Simulation summary

Formula & Space group & Case & Method & Result & experiment \\
\hline
Lu$_3$ZrN$_4$ & Pm-3m & - & DFT (r2SCAN) & spin polarization of the current (negative for minority spin) 0.00 %; minimum plasma energy ħω_p over all directions 4.83 eV; largest plasma energy ħω_p along any direction 4.83 eV; resistivity–MFP product 19.8 10⁻¹⁶ Ω m²; ρ × λ (best axis) 19.8 10⁻¹⁶ Ω m²; resistivity–mean free path product along the least favorable axis 19.8 10⁻¹⁶ Ω m² & - \\
4H-ZnS & P6$_3$mc & - & DFT (r2SCAN) & calculated direct band gap 2.74 eV & band gap = 3.85 eV (4H) \\
K$_2$CuCdSiAs$_3$ & Pm & (011) facet & r²SCAN+rVV10 & γ$_{surf}$ 0.45 J m-2 & - \\
Tl$_3$PO$_4$ & P6$_3$ & - & DFT (r2SCAN) & shear modulus μ 11 GPa; E-modulus 26 GPa & - \\
LaAg4Cd7 & I41/a & - & DFT (r2SCAN) & mass density 8.81 g cm⁻³; decomposition energy ΔE$_d$ (compound minus competing phases) 21 meV atom⁻¹; cohesive energy per atom 2.08 eV per atom; DOS at E$_F$ 0.47 per eV per atom & - \\
NbW$_3$ & Fm-3m & (111) facet & DFT (r2SCAN) & γ$_{surf}$ 3.60 J m-2 & - \\
CuO & P6$_2$22 & - & r²SCAN+U & heat of formation -0.73 eV per atom & CuO (C2/c): formation enthalpy = -162 kJ/mol (single crystal, 298.15 K) \\
AuBi2 & P-3m1 & (01-11) surface & r²SCAN+rVV10 & work function 4.23 eV & - \\
Hf2O(SO4)3 & R-3c & - & DFT (r2SCAN) & incompressibility 77 GPa & - \\
chalcopyrite BeGeAs$_2$ & - & - & a fit to the RPA's screening (on r²SCAN's bands) & inverse screening length μ 1.23 Å⁻¹ & - \\
Sr4Al6WO16 & I-4 & - & DFT (r2SCAN) & volume per atom 15.8 Å³ per atom & Sr4Al6WO16 (I-43m): volume = 15.48 Å³/atom (diffraction) \\
LaBiTc$_2$O$_{10}$ & P1 & - & r²SCANh & calculated bandgap energy 3.27 eV & - \\
InMo(BO$_3$)$_2$ & R-3 & temperature: 300 & r²SCAN+U & four-phonon contribution to the total scattering rate of heat-carrying phonons at room temperature (BTE, r2SCAN+U) 3.8 %; thermal-conductivity-weighted median phonon mean free path Λ$_{50}$ at room temperature (Boltzmann transport, r2SCAN with Hubbard U) 78.8 nm & - \\
cristobalite-type BAsO$_4$ & - & temperature: 300 & hybrid DFT (HSE06) & HSE06 lattice thermal conductivity κ$_{lat}$ in the c direction at room temperature from the phonon Boltzmann equation 35.68 W/m-K & - \\
ordered Sn$_{0.5}$Ge$_{0.5}$Te & R3m & - & Boltzmann equation in r²SCAN+rVV10 & ratio of coherence conductivity κ$_c$ to total lattice thermal conductivity κ$_L$ at room temperature (BTE with the r2SCAN functional) 1.60 %; max-to-min anisotropy ratio of the phonon thermal conductivity at room temperature from r²SCAN BTE calculations 7.24; worst-direction phonon thermal conductivity k$_{ph}$ at room temperature (Boltzmann transport, r2SCAN) 0.62 W/m-K; mean relative spectral width of the phonon modes at room temperature from Boltzmann transport theory at the r²SCAN level 1.63 %; direction-averaged lattice contribution to the thermal conductivity at room temperature from Boltzmann transport theory at the r2SCAN level 3.22 W/m-K & - \\
MgTiF$_6$ & R-3 & - & DFT (r2SCAN) & volume per atom 13.2 Å³ per atom & - \\